Simulation summary

Formula, Symmetry, System, lab value, Functional, Remark, Result
Cd1 Mg2 Te6 W1, I4/m, -, -, PBEsol, -, D_calc 6.275 g/cm³; average nearest-neighbour interatomic distance 2.797 angstrom; lattice parameter along the a axis 7.210 angstrom; cell parameter along the c axis 11.31 angstrom; shortest interatomic distance involving W 2.649 angstrom
O4 Ru1 Ta1, Cmmm, -, -, PBE, -, D_calc 8.318 g/cm³; average nearest-neighbour interatomic distance 2.008 angstrom; lattice parameter along the a axis 6.679 angstrom; lattice parameter b 6.731 angstrom; cell parameter along the c axis 3.073 angstrom; average distance from the Ru site to its 6 nearest neighbors 2.050 angstrom
Au1 Li2 Sn1, F-43m, -, a = 6.438 Å (diffraction), PBEsol, -, D_calc 8.208 g/cm³; average nearest-neighbour interatomic distance 2.787 angstrom; lattice parameter along the a axis 6.437 angstrom; average distance from the Sn site to its 8 nearest neighbors 2.787 angstrom
C5 Si3, P-43m, biaxially strained by -2.25% in the (001) plane, -, PBE, -, D_calc 3.338 g/cm³; average nearest-neighbour interatomic distance 1.725 angstrom; d_min(C–first shell) 1.646 angstrom; longest C–neighbour distance in the first coordination sphere 1.860 angstrom; strain perpendicular to the (001) plane 1.266 %
Mg1 Mn1 S1 Se1, Pmm2, -, -, PBE, not the ground state, D_calc 3.247 g/cm³; average nearest-neighbour interatomic distance 2.476 angstrom; lattice parameter along the a axis 4.105 angstrom; lattice parameter b 4.120 angstrom; cell parameter along the c axis 5.754 angstrom; average distance from the Mn site to its 4 nearest neighbors 2.492 angstrom
PtPd2IrSi4, Pm, -, -, PBEsol, -, D_calc 10.18 g/cm³; average nearest-neighbour interatomic distance 2.415 angstrom; lattice parameter along the a axis 5.505 angstrom; lattice parameter b 3.512 angstrom; cell parameter along the c axis 6.014 angstrom; conventional-cell β 90.42 °
ordered In0.5Al0.5As0.5Sb0.5, R3m, -, -, PBE, -, D_calc 4.736 g/cm³; average nearest-neighbour interatomic distance 2.644 angstrom; lattice parameter along the a axis 4.361 angstrom; cell parameter along the c axis 21.61 angstrom; average distance from the As site to its 4 nearest neighbors 2.627 angstrom
Be3 Bi2 P1 Tl1, P-6m2, -, -, PBE, -, D_calc 7.175 g/cm³; average nearest-neighbour interatomic distance 2.474 angstrom; lattice parameter along the a axis 3.702 angstrom; cell parameter along the c axis 13.27 angstrom; average distance from the Tl site to its 12 nearest neighbors 3.709 angstrom